{"compound": "rhombohedral HgGa4As4S", "space_group": "#160", "system": "+2.4% isotropic strain within the (10-10) plane", "method": "HSE06 hybrid DFT", "volume [Å³/atom]": 24.2}
{"compound": "trigonal Ga4AlBN6", "space_group": "#156", "method": "PET-OMat-S (machine-learned potential)", "volume [Å³/atom]": 10.6}
{"compound": "monoclinic Cd2LaAuTe4", "space_group": "#10", "method": "DFT (PBEsol)", "volume [Å³/atom]": 28.4}
{"compound": "orthorhombic BaPdRhGe2", "space_group": "#22", "system": "I-4m2-ordered", "method": "DFT (PBEsol)", "volume [Å³/atom]": 21.0}
{"compound": "double perovskite LiLa2NbO6", "system": "+1.2% isotropic strain within the (001) plane", "method": "HSE06 hybrid DFT", "volume [Å³/atom]": 13.0}
{"compound": "monoclinic TaWMoS6", "space_group": "#8", "system": "+2% isotropic strain within the (001) plane", "method": "r2SCAN+D3(BJ)", "volume [Å³/atom]": 18.9}
{"compound": "monoclinic Ni2Fe", "space_group": "#10", "method": "DFT (PBEsol)", "volume [Å³/atom]": 10.7}
{"compound": "Rh3Ni3Ru2Al8", "space_group": "P4/mmm", "system": "+0.5% biaxial strain in the (001) plane", "method": "HSE06 hybrid DFT", "volume [Å³/atom]": 12.7}
{"compound": "trigonal Ru6PtNi2", "space_group": "#164", "method": "HSE06 hybrid DFT", "volume [Å³/atom]": 13.0}
{"compound": "trigonal Ba3As2S8", "space_group": "#164", "system": "+1.5% isotropic strain within the (0001) plane", "method": "DFT (PBEsol)", "volume [Å³/atom]": 26.4}
{"compound": "cubic Hf2CrMn", "space_group": "#225", "system": "uniaxial strain ε = -2% along [111]", "method": "r2SCAN meta-GGA", "volume [Å³/atom]": 16.5}
{"compound": "Sn4Si7C", "space_group": "Pm", "method": "DFT (PBEsol)", "volume [Å³/atom]": 22.1}
{"compound": "Hf2Mo3N4", "space_group": "P-3m1", "method": "PET-OMat-S (machine-learned potential)", "volume [Å³/atom]": 11.7}
{"compound": "LiBa4Ta3O12", "space_group": "Im-3m", "method": "DFT (PBEsol)", "volume [Å³/atom]": 13.6, "expt.": "LiBa4Ta3O12 (P63mc): volume = 13.91 Å³/atom (diffraction)"}
{"compound": "monoclinic Cd4Zn2S3Te3", "space_group": "#8", "system": "+0.5% isotropic strain within the (001) plane", "method": "r2SCAN meta-GGA", "volume [Å³/atom]": 27.9}
{"compound": "orthorhombic TiNb2WSe8", "space_group": "#25", "method": "r2SCAN+D3(BJ)", "volume [Å³/atom]": 21.8}
{"compound": "trigonal CaBeAsH", "space_group": "#156", "method": "r2SCAN meta-GGA", "volume [Å³/atom]": 14.6}
{"compound": "triclinic Zr2VTe4", "space_group": "#2", "method": "DFT (PBEsol)", "volume [Å³/atom]": 24.7}
{"compound": "trigonal SnPt2SSe5", "space_group": "#156", "method": "HSE06+D3", "volume [Å³/atom]": 22.3}
{"compound": "alpha-GeSe", "space_group": "Pnma", "system": "+0.75% uniaxial strain along [010]", "method": "r2SCAN+rVV10", "volume [Å³/atom]": 23.7, "expt.": "unstrained GeSe (Pnma): volume = 22.91 Å³/atom (diffraction)"}
{"compound": "hexagonal Ba3As2N", "space_group": "#189", "method": "r2SCAN meta-GGA", "volume [Å³/atom]": 30.7}
{"compound": "cubic Ti5Rh3", "space_group": "#229", "method": "HSE06 hybrid DFT", "volume [Å³/atom]": 14.8}
{"compound": "CoPt6Sn", "space_group": "P4/mmm", "method": "N12", "volume [Å³/atom]": 15.2}
{"compound": "Ca3BiO6", "space_group": "R-3", "method": "DFT (PBEsol)", "volume [Å³/atom]": 14.7}